formula, space group, system, functional, remark, result, measured
Nb5CN4, "I4/m, no. 87", "(001) surface plane, 6.6 Å thick", r2SCAN, -, calculated band-gap energy 0.0 eV, -
C15 Laves phase Pd2Ba, -, "Pt on the Pd site (PtPd), 1 of 16 replaced", AM05, -, N(E) within ~0.4 eV of EF 0.308 states/eV per atom, -
MoTi, Pm-3m, "(110) surface, 11.1 Å film", PET-OMat-S (machine-learned potential), -, surface energy 1.9 J/m2, -
ScInN2, C2/m, -, PBE, -, a-axis lattice constant 10.80 Å; lattice constant b 3.264 Å; unit-cell parameter c 5.630 Å; crystal density 6.364 g/cc; mean NN distance 2.276 Å; conventional unit cell angle β 99.22 deg, -
ScLaTe3, "P3m1, no. 156", "atomically thin sheet, 2-layer", LDA, doubtful: the gap is so narrow that the bands may be crossed or inverted, calculated minimum direct energy gap 0.450 eV, -
nickel (Ni), "Fm-3m, no. 225", -, PBEsol, -, total magnetic moment per atom 0.7 Bohr magnetons per atom, saturation moment per atom = 0.616 μB
graphite (carbon), "P6_3/mmc, no. 194", "atomically thin sheet, 3-layer", HSE06, -, calculated band-gap energy 0.0 eV, "C (P63/mmc): band gap = 0.0 eV (film, 1 layer, electrical transport in field-effect transistors)"
zinc-blende copper monochloride, "F-43m, no. 216", "(110) surface plane, 3.8 Å thick", r2SCAN+D3(BJ), doubtful: it includes the strain energy of another functional's geometry, surface energy 0.3 J/m2, -
NbTaC, P3m1, -, PBE, -, N(E) within ~0.2 eV of EF 0.285 states/eV per atom; average Fermi velocity 3.261 10⁵ m/s, -
FeCo2Si6, P-3m1, "(10-10) surface, 13.0 Å film", PBE, doubtful: it includes the strain energy of another functional's geometry, surface energy 1.9 J/m2, -
Ti3Co2NiSi3, Amm2, "(110) surface, 3.5 Å film", PBE, -, calculated band-gap energy 0.0 eV, -
monoclinic sodium nickel dioxide, -, "(100) surface plane, 5.0 Å thick", r2SCAN, -, maximum local spin moment 0.632 Bohr magnetons, -
Sn2Mn6YSi2Ge2, "P6/mmm, no. 191", -, PW91, -, total magnetic moment per atom 0.9 Bohr magnetons per atom, -
Ni2Pd, "C2/c, no. 15", "(001) surface plane, 4.2 Å thick", vdW-DF, -, total magnetic moment per atom 0.6 Bohr magnetons per atom, -
HfZrGe2O8, C2, "neutral Ge vacancy (site 2 of 2), 24-atom cell, from the pure elements", r2SCAN, -, defect formation enthalpy ΔHf 11.0 eV, -
NiAs-type palladium monotelluride, -, "Ag on the Pd site (AgPd), 1 of 16 replaced", r2SCAN+rVV10, -, N(E) within ~0.4 eV of EF 0.498 states/eV per atom, -
ordered Mg0.5Zn0.5O, "R-3m, no. 166", "(11-20) surface plane, 6.0 Å thick", PBE0@PBE, -, ionisation energy 6.7 eV, -
rutile VO2, P42/mnm, "(100) surface, 11.5 Å film", rev-vdW-DF2, -, total magnetic moment per atom 0.3 Bohr magnetons per atom, -
Al2Cu, Cmcm, -, PBE, -, N(E) within ~0.4 eV of EF 0.338 states/eV per atom, -
Sn2Zr2S4Te3Se, -, atomically thin sheet, PBE, doubtful: it includes the strain energy of another functional's geometry, E_mix (reference: ZrSnS2Se2 and ZrSnS2Te2 sheets of the same type) 0.372 meV/atom, -
rhombohedral molybdenum(IV) selenide, -, "atomically thin sheet, 4-layer", rVV10, -, hole effective mass (harmonic mean over directions) 0.954 m_0, -
Hg3S2Te, P3m1, "(11-20) surface, 6.6 Å film", HSE06, -, calculated band-gap energy 1.5 eV, -
tetragonal zirconium(IV) oxide, -, -, r2SCAN, doubtful: it includes the strain energy of another functional's geometry, formation energy from the elements -3.8 eV/atom, "ZrO2 (monoclinic, P21/c): formation enthalpy = -1094.3 kJ/mol (298 K)"
gallium(III) antimonide (GaSb), "I-4m2, no. 119", "(100) surface plane, 8.2 Å thick", LDA, doubtful: it includes the strain energy of another functional's geometry, surface energy 0.6 J/m2, -
ordered NiGe0.5Si0.5, "P2_1/m, no. 11", "(010) surface plane, 6.8 Å thick", PBE, -, electron work function 4.6 eV, -
C40 tantalum digermanide, -, "Zn on the Ge site (ZnGe), 16.7% Zn-doped", AM05, -, N(E) within ~0.4 eV of EF 0.300 states/eV per atom, -
B1 zinc monoxide, -, "(001) surface plane, 6.5 Å thick", PBE, -, mean NN distance 2.151 Å; slab thickness between the outermost nuclei 4.355 Å; min. internuclear distance 2.133 Å, -
ordered PbS0.6Se0.4, "C2/m, no. 12", -, HSE06@PBE, -, calculated widest gap in the density of states around EF 0.720 eV; calculated E_LUMO − E_HOMO 0.720 eV, -
CuC2N2S2, "P-1, no. 2", "atomically thin sheet, 1L nanosheet", PBE+D3(BJ), not the ground state, mean NN distance 1.407 Å; thickness between the outermost atoms 3.465 Å; a-axis lattice constant 3.840 Å; lattice constant b 5.472 Å, -
Sc3Li2NaN3Cl3, "Cm, no. 8", -, PET-MAD-S 1.6 (machine-learned potential), -, formation energy from the elements -1.8 eV/atom, -
Pd2CaAs2, "I4/mmm, no. 139", -, RPBE, -, calculated band-gap energy 0.0 eV, "band gap = 0 eV (a metal, no gap)"
Ga5InP3As3, "P31m, no. 157", "(10-10) surface plane, 18.1 Å thick", r2SCAN, -, E_vac − E_CBM 3.9 eV, -